AlAg$_2$NaCl$_6$ (R3, no. 146), +2.4% biaxial strain parallel to (10-10) by ωB97X → calculated energy band gap 9.2 eV
GaKFr$_2$Cl$_6$ (Fm-3m, no. 225) by PBEsol → calculated energy band gap 3.4 eV
MnSr$_2$O$_3$ (C2/c, no. 15) by HSEsol (remark: not the ground state) → calculated energy band gap 2.3 eV
Fe$_3$SrBa$_2$O$_9$ (P-3m1, no. 164), +1.5% shear, axes [11-20] and [1-100] by HISS → calculated energy band gap 0.0 eV
Mo2VReTe8 (Imm2), +2% biaxial strain in the (010) plane, other dimensions held by GW (G0W0@r²SCAN) → calculated energy band gap 0.6 eV
Cu$_3$AsS$_3$Se (Aem2, no. 39) by HSE06 (remark: doubtful) → calculated energy band gap 0.4 eV
AlMgNO (Pmc2$_1$, no. 26) by LAK → calculated energy band gap 3.8 eV
Ga6AlAs6Sb (R3m), -1.5% biaxial strain in the (11-20) plane by PBEsol → calculated energy band gap 0.0 eV
Si (C2/m, no. 12), +1.2% biaxial strain parallel to (010) by HSE06 → calculated energy band gap 1.0 eV; vs measured: unstrained Si (diamond structure, Fd-3m): band gap 1.12 eV
YSb2 (P4/nmm) by HSEsol → calculated energy band gap 0.0 eV
Mn$_2$NbTe$_6$ (C2/m, no. 12), at the lattice parameters of NbTi$_2$Te$_6$ by HSE06 → calculated energy band gap 0.0 eV
SnInAu$_8$Pd$_2$ (P-1, no. 2), -2.25% (001) biaxial strain, out-of-plane dimension fixed by PBEsol → calculated energy band gap 0.0 eV
ordered Cd$_2$Sn$_{0.5}$Si$_{0.5}$O$_4$ (P2/m, no. 10) by GW (G0W0@r²SCAN) → calculated energy band gap 2.0 eV
ZrTaCoNi3 (Cm), Cm order with 42% unlike pairs by r²SCAN → calculated energy band gap 0.0 eV
ZrPbO$_3$ (Amm2, no. 38), uniaxial [001] strain of +1.5% by HSE06 → calculated energy band gap 3.7 eV
B2 RuAl (Pm-3m), +0.8% biaxial strain in the (110) plane by LAK → calculated energy band gap 0.0 eV; vs measured: unstrained RuAl (Pm-3m): band gap 0 eV (metallic, no gap)